At the r2SCAN+D3(BJ) level, HfI6Ru in #162 (-0.75% (0001) biaxial strain) (remark: without LO-TO splitting) shows an ω_max(Γ) of 198 cm-1.
At the RS-DDH+SOC level, CdSe2Te3Zn4 in #160 shows a theoretical electronic band gap of 1.2 eV.
At the MS2 level, WC-type molybdenum phosphide shows an electronic DOS in a window of about ±0.2 eV centered on the Fermi energy of 0.396 states/eV per atom and an average vF of 6.094 10⁵ m/s.
At the MS1 level, CaN4Si2Zn in #82 shows a mean atomic volume of 11 A^3/atom.
At the LC-ωPBE+SOC level, LaGaSeS in Pm shows a mean atomic volume of 23 A^3/atom.
At the HSE06 level, NaO2Tb in #141 (-1% (001) biaxial strain) shows a theoretical electronic band gap of 4.5 eV.
According to SevenNet-l3i5 (machine-learned potential), CdHfAs2 in R-3m has an enthalpy of formation of -0.4 eV/atom.
At the PBEsol level, MgMn3SeSTe2 in Pm (on the lattice of MgCd3SeSTe2) shows a magnetic moment per atom of 1.9 Bohr magnetons per atom.
According to HSE06, Rb2ZnCl4 (rubidium tetrachlorozincate) in #139 has a mean atomic volume of 29 A^3/atom. In the lab, Rb2ZnCl4 (Pnma) shows a volume of 30.21 Å³/atom (diffraction).
According to rigid-ion Morse (force field), NiO6Zn5 in #12 has a shear modulus (VRH average) of 114.3 GPa, a Young's modulus (Voigt–Reuss–Hill average) of 286.0 GPa, a Poisson's ratio from the Hill-averaged bulk and shear moduli of 0.251, a longitudinal wave speed cL in a polycrystal of 6.843 km s⁻¹, a transverse acoustic velocity vT in polycrystalline form of 3.946 km s⁻¹ and a Debye characteristic temperature from elastic data of 625.3 K.
At the PBEsol level, Cd3Mg3SeTe5 in #156 shows a CBM effective mass of 0.12 m0.
At the PBEsol level, VW in #227 (+1.5% biaxial strain in (111), no Poisson relaxation) shows an electronic DOS in a window of about ±0.2 eV centered on the Fermi energy of 0.923 states/eV per atom, an average vF of 5.007 10⁵ m/s, a strain-induced change in total energy of 11.25 meV atom⁻¹ and an average in-plane stress (tensile positive) of 7.986 GPa.
At the PBEsol level, AgBa4Zn in #123 shows a min. optical phonon freq. at Γ (imag. as negative) of 24.34 cm-1, a phonon-limited basal-plane resistivity at 300 K of 57.11 micro-ohm cm, a phonon-limited resistivity along the c axis at 300 K of 91.62 micro-ohm cm, an electron-phonon coupling strength λ of 0.536 and an electron mean free path (EMFP) at 300 K of 3.296 nm.
At the PBEsol level, Hg3MgS2Se2 in #160 shows an enthalpy of formation of -0.5 eV/atom.
At the r2SCAN level, CdMg3O4 in #115 shows a min. optical phonon freq. at Γ (imag. as negative) of 88.47 cm-1.
At the WC level, Cd7MgSSe7 in #156 (remark: doubtful: it includes the strain energy of another functional's geometry) shows an enthalpy of formation of -0.7 eV/atom.
At the HSE06+BSE level, Y2LuAlO6 in R-3 shows a refractive index at λ = 589 nm from the Bethe–Salpeter equation of 2.085.
According to rVV10, β-oxalic acid (P = 3 GPa) has a min. optical phonon freq. at Γ (imag. as negative) of 90.19 cm-1.
According to vdW-DF2, F2N2Zn in #12 (P = 1 GPa) has a mean atomic volume of 14 A^3/atom.
At the PBEsol level, CGaW2 in #160 (remark: without LO-TO splitting) shows an ω_max(Γ) of 689 cm-1.
At the GFN1-xTB (tight binding) level, AlB3N4 in #8 (-0.8% strain applied along the [100] axis) (remark: doubtful: it relaxed to a cell whose proportions differ from the given one's by over 8%) shows a mean atomic volume of 9 A^3/atom.
At the HSEsol level, FrCsRhF5 in Pmmm shows a theoretical electronic band gap of 2.5 eV.
According to BEEF-vdW, Al2GeO6Zn in #164 has a min. optical phonon freq. at Γ (imag. as negative) of 31.40 cm-1.
According to MN15-L, delta′-Ti2N in I41/amd (+2% biaxial strain in the (001) plane) has a theoretical electronic band gap of 0.0 eV.
According to HSE06, Ca2Mg3Pd2 in #12 (+1% (001) biaxial strain) has a mean atomic volume of 23 A^3/atom.
At the PET-OMat-S (machine-learned potential) level, Hf2Rh3Y in #123 shows a min. optical phonon freq. at Γ (imag. as negative) of 51.21 cm-1.
According to PBEsol, AsCo2S2Sb in #4 (+3% strain applied along the [001] axis) has a theoretical electronic band gap of 0.4 eV.
At the WC level, Cd3MgSSe3 in #160 shows an enthalpy of formation of -0.8 eV/atom.
At the LDA level, AgBeO4V in #82 shows an εs of 8.
According to PBEsol, Sr6S5Se in C2/m has a ρ_calc of 3.905 g/cm^3, a ⟨dNN⟩ of 2.976 Å, an a-axis length of 7.359 Å, a length of lattice vector c of 7.358 Å, an interaxial angle β in the conventional cell of 109.5 degrees and an avg. NN distance at the Sr site (6 neighbors) of 3.004 Å.
According to r2SCAN-L, CuNb6Ni2Pt3 in #12 (P = 5 GPa) has an electronic DOS in a window of about ±0.4 eV centered on the Fermi energy of 0.684 states/eV per atom.
At the PBEsol level, Cu2Ga2TeSe3 in C2 shows a shear modulus (VRH average) of 29.30 GPa, a Young's modulus (Voigt–Reuss–Hill average) of 76.60 GPa, a highest Γ-point phonon frequency of the simulation cell of 237.7 cm-1, a CuGaSe2–CuGaTe2 mixing energy (I-42d endmembers as reference) of 11.95 meV atom⁻¹, a Poisson's ratio from the Hill-averaged bulk and shear moduli of 0.307 and a longitudinal wave speed cL in a polycrystal of 4.281 km s⁻¹.